PBEsol predicts that a neutral Ta vacancy in ferroelectric LiTaO3 (space group R3c) (40-atom cell) has a calculated largest energy gap near the Fermi level of 2.487 eV and a calculated energy of the lowest unoccupied state relative to the highest occupied state of 0.000 eV. In experiments on undoped LiTaO3 (R3c), the optical gap is 4.64 eV (single crystal, optical absorption).
HSEsol gives neutral antisite indium on the scandium sublattice in ScInAl$_2$O$_6$ (space group R3) (supercell of 40 atoms) a calculated largest energy gap near the Fermi level of 5.064 eV and a calculated energy of the lowest unoccupied state relative to the highest occupied state of 5.064 eV.
LDA predicts that nitrogen substituting for oxygen (next to 2 Al and 2 Y) in YAlO$_3$ (yttrium monoaluminate) (space group R32) (x_N = 8.33%) has a calculated largest energy gap near the Fermi level of 2.882 eV and a calculated energy of the lowest unoccupied state relative to the highest occupied state of 0.300 eV.
PBEsol predicts that Ba substituting for Sr in Sr2ZrSnO6 (space group I4/m) (1 in 6) has a calculated largest energy gap near the Fermi level of 4.054 eV and a calculated energy of the lowest unoccupied state relative to the highest occupied state of 4.054 eV.
r²SCAN+D3(BJ) gives neutral antisite gallium on the yttrium sublattice (site 3 of 3) in Y$_6$ScGaN$_8$ (space group C2/m) (supercell of 32 atoms) a calculated largest energy gap near the Fermi level of 1.049 eV and a calculated energy of the lowest unoccupied state relative to the highest occupied state of 1.049 eV.
PBE+D3(BJ) predicts that neutral antisite silver on the bismuth sublattice in AgBiS$_2$ (silver bismuth sulphide) (space group R-3m) (supercell of 28 atoms) has a calculated largest energy gap near the Fermi level of 0.742 eV and a calculated energy of the lowest unoccupied state relative to the highest occupied state of 0.000 eV. Measurements on undoped AgBiS2 (phase not stated) find an optical gap of 0.9 eV (reflectivity).
rVV10 predicts that NiPS$_3$ (nickel hexathiohypodiphosphate) (space group C2/m) has a calculated largest energy gap near the Fermi level of 0.631 eV and a calculated energy of the lowest unoccupied state relative to the highest occupied state of 0.631 eV. As measured, NiPS3 (C2/m) has a band gap of 1.6 eV (monoclinic, approximate).
PBEsol predicts that gallium substituting for zinc (site 3 of 3) in Mg$_2$CdZn$_3$O$_6$ (space group Cm) (x_Ga = 11.1%) has a calculated largest energy gap near the Fermi level of 0.982 eV and a calculated energy of the lowest unoccupied state relative to the highest occupied state of 0.000 eV.
PBEsol predicts that TiSi$_3$O$_8$ (space group P2/m) has a calculated largest energy gap near the Fermi level of 1.188 eV and a calculated energy of the lowest unoccupied state relative to the highest occupied state of 1.188 eV.
HSE06@PBE gives spinel magnesium orthogermanate a calculated largest energy gap near the Fermi level of 5.197 eV and a calculated energy of the lowest unoccupied state relative to the highest occupied state of 5.197 eV. Experimentally, Mg2GeO4 (spinel, Fd-3m) has an optical gap of 5.1 eV (film, spectroscopic ellipsometry).
PBE+D3(BJ) predicts that Cl substituting for S (site 1 of 3) in Sn2PtS6 (space group P-3m1) (1 in 24) has a calculated largest energy gap near the Fermi level of 0.698 eV and a calculated energy of the lowest unoccupied state relative to the highest occupied state of 0.000 eV.
PBE gives a neutral phosphorus vacancy (site 2 of 3) in a sheet of SiP (silicon monophosphide) (supercell of 36 atoms) a calculated largest energy gap near the Fermi level of 0.469 eV and a calculated energy of the lowest unoccupied state relative to the highest occupied state of 0.000 eV.
PBE+D3(BJ) predicts that 2H-tungsten(IV) selenide (space group P6$_3$/mmc) has a calculated largest energy gap near the Fermi level of 0.860 eV and a calculated energy of the lowest unoccupied state relative to the highest occupied state of 0.860 eV. When it is measured, the band gap is 1.2 eV (layer-type).
LDA gives SnSSe (space group P-3m1) (biaxially strained by -0.8% in the ordered crystal's own (0001) plane) a calculated largest energy gap near the Fermi level of 0.638 eV and a calculated energy of the lowest unoccupied state relative to the highest occupied state of 0.638 eV. As measured, SnSSe (alloy, P-3m1) has a band gap of 1.59 eV (nanostructure, diffuse reflectance).
HSE06 predicts that a P_O center (1-fold site) in tetragonal Pb2CuTeO6 (space group I4/m, No. 87) (1 in 30) (remark: doubtful) has a calculated largest energy gap near the Fermi level of 0.951 eV.
PBEsol0 predicts that Sn$_3$PtSe$_8$ (space group P2/m) has a calculated largest energy gap near the Fermi level of 1.498 eV and a calculated energy of the lowest unoccupied state relative to the highest occupied state of 1.498 eV.